Simulation summary

When SrAuGa6 (space group P4/mmm) is calculated with DFT-r2SCAN, the atomic volume is 20.1 Å³/atom. We ran r2SCANh on Zn12GeSi5O24 (space group P1) and found that its atomic volume is 12.5 Å³/atom. When Sr4Hf3SnO12 (space group P-1) is calculated with DFT-r2SCAN, the atomic volume is 13.6 Å³/atom. When Sc5Al2Ge2 (space group Pnma) (no spin) is calculated with r2SCAN+rVV10, the atomic volume is 20.4 Å³/atom. When Sc48C24N (space group P-31m) (no spin) is calculated with DFT-r2SCAN, the atomic volume is 17.6 Å³/atom. Experimentally, BaPbSi2O6 (Cmcm) has a volume of 15.51 Å³/atom (296 K, diffraction). We ran r2SCAN+rVV10 on BaPbSi2O6 (space group Cmcm) and found that its atomic volume is 15.4 Å³/atom. When LiNbO3 (R3c) is measured, the volume is 10.61 Å³/atom (293 K, diffraction). We ran r2SCAN+rVV10 on rhombohedral LiNbO3 (space group R3c) and found that its atomic volume is 10.5 Å³/atom. We ran DFT-HSE06 on AgCu2NbSe4 (space group P-42m) and found that its atomic volume is 25.8 Å³/atom.